DFT results

rock-salt HfN (Fm-3m) by DFT-PBEsol => density of states within about 0.4 eV of the Fermi level 0.298 states/eV per atom, shear modulus (Hill average) 169.6 GPa, Young's modulus (Hill average) 424.7 GPa, elastic constant C11 648.6 GPa, elastic constant C12 104.3 GPa, elastic constant C44 122.4 GPa; vs experiment: shear modulus 174 GPa (rock salt), Young's modulus 420 GPa (ceramic, 298 K, stoichiometric, porosity unknown), C11 679 GPa (295 K, neutron scattering), C12 119 GPa (295 K, neutron scattering), C44 150 GPa (295 K, neutron scattering)
tetragonal LaYBi<sub>2</sub>Se<sub>4</sub> (P4/mmm, no. 123) by DFT-PBE => highest zone-centre vibration of the computed cell 165.1 cm⁻¹
monoclinic TaVO<sub>5</sub> (010) surface (P2<sub>1</sub>/m, no. 11), t<sub>film</sub> = 9.3 Å by DFT (r2SCAN) => computed band gap 1.43 eV
orthorhombic Ni<sub>2</sub>InBi (100) surface (Pmn2<sub>1</sub>, no. 31), t<sub>film</sub> = 6.1 Å by DFT-PBE => density of states within about 0.2 eV of the Fermi level 0.774 states/eV per atom
beta-GaS, 2D sheet, 4 monolayers by PBEsol+D3 => electron affinity 3.94 eV
W3MoO12 (P4) by DFT-PBE => lattice constant a 5.309 Å, lattice constant c 8.050 Å
δ-GaSe by PBE0@PBE => computed band gap 2.35 eV; vs experiment: GaSe (P63mc): band gap 2.3 eV (film, 3 layers, 77 K, scanning tunnelling spectroscopy)
tetragonal In<sub>5</sub>AlP<sub>6</sub> (P-4m2, no. 115), P-site O (site 2 of 3), 1-in-12 replacement by SevenNet-0 (machine-learned potential) => substitution energy -1.01 eV
TiMo3S8 (P-6m2), Nb substituting for Mo (site 2 of 2), 16.7% Nb by rev-vdW-DF2 => density of states within about 0.4 eV of the Fermi level 0.239 states/eV per atom
L12 CuPd<sub>3</sub> by DFT-PBEsol => density of states within about 0.4 eV of the Fermi level 0.936 states/eV per atom, energy of mixing from Pd and Cu in the Fm-3m structure -65.73 meV/atom
tetragonal LaAlO<sub>3</sub> (100) surface (I4/mcm, no. 140), t<sub>film</sub> = 10.8 Å by DFT-PBE => mean distance to the nearest neighbour 1.989 Å, distance between the film's outermost nuclei 10.12 Å, shortest distance between two atoms 1.827 Å
BN (F-43m), (110) surface, 8.9 Å film by DFT-PBE => electron affinity 4.36 eV; vs experiment: BN (cubic, F-43m): electron affinity -0.3 eV
monoclinic Ge<sub>3</sub>Si<sub>3</sub>P<sub>4</sub>As<sub>2</sub> (Cm, no. 8) by SevenNet-0+D3(BJ) (machine-learned potential) => shear modulus (Hill average) 15.27 GPa, Young's modulus (Hill average) 41.19 GPa, Poisson's ratio (Hill average) 0.349
Ge2SiC (R3m), (11-20) surface, 5.3 Å film by DFT-PBEsol => work function 4.78 eV
FeCo2Ni4 (R-3m) by EAM (force field) (remark: without LO-TO splitting) => highest zone-center phonon 310 cm⁻¹
AgCuS2 (P21/c) by PET-OMat-S (machine-learned potential) (remark: doubtful: it relaxed to a cell whose proportions differ from the given one's by over 8%) => formation energy -0.06 eV per atom